DFT results

r²SCAN run on rocksalt yttrium monosulphide (space group Fm-3m, no. 225) finished: elastic constant C44 = 26.19 GPa; vs measured: C44 30 GPa
PBE run on CoNiZnSn (space group P4mm, no. 99), (001) biaxial strain, ε = -1.2% finished: net moment = 0.19 μB/atom
PBEsol run on GaAl2 (space group C2/c), at 4 GPa finished: longest distance from Al to its first shell of neighbours = 2.854 Å, change in volume = -4.744 %
optB88-vdW run on Ti2Ta3Nb3C4 (space group P3m1) (remark: doubtful) finished: density of states within about 0.4 eV of the Fermi level = 0.578 states/eV per atom
rSCAN run on rhombohedral rubidium germanium triiodide (space group R3m, no. 160) (remark: doubtful: the k-mesh, or the interpolation on it, may be too coarse) finished: mean electron mass = 0.09 m_e
HSE06@PBE run on ordered In0.375Al0.625Sb (space group Cm, no. 8) finished: calculated band gap = 1.41 eV
HSE06@PBE run on GeSe, sheet, on the lattice of GeS finished: electron affinity = 3.46 eV
HSE06@PBE run on ordered Sn0.5Si0.5O2 (space group Cmmm, no. 65), +2.25% [100]/[010] shear strain finished: calculated band gap = 4.04 eV
PBE run on CdS (cadmium monosulfide) (space group P3_121, no. 152), lattice parameters set to HgS values finished: mean distance to the nearest neighbour = 2.770 Å, mean distance from the Cd site to its 6 nearest neighbours = 2.809 Å
MACE-MPA-0 (machine-learned potential) run on HfNb2CN2 (space group P-3m1, no. 164) finished: elastic constant C44 = 151.5 GPa
rSCAN run on Ag3SCl (space group R3, no. 146) (remark: doubtful: it includes the strain energy of another functional's geometry) finished: energy of formation = -0.31 eV/atom
PBE run on Mn3GaN (space group Pm-3m) finished: net moment = 0.59 μB/atom
LDA run on RbCuScN2 (space group P-4m2, no. 115) finished: density of states within about 0.2 eV of the Fermi level = 0.453 states/eV per atom, spin polarisation near the Fermi level = 23.61 %, largest spin moment on one atom = 0.226 μB
PBE run on BePbAs2 (space group R3m, no. 160) finished: density of states at the Fermi level = 0.113 states/eV per atom
PBE run on Sc2GaN3 (space group P-3m1) finished: energy of formation = -1.26 eV/atom
PBE run on ordered Ga0.5Al0.5N (space group Cm, no. 8) finished: energy of formation = -0.91 eV/atom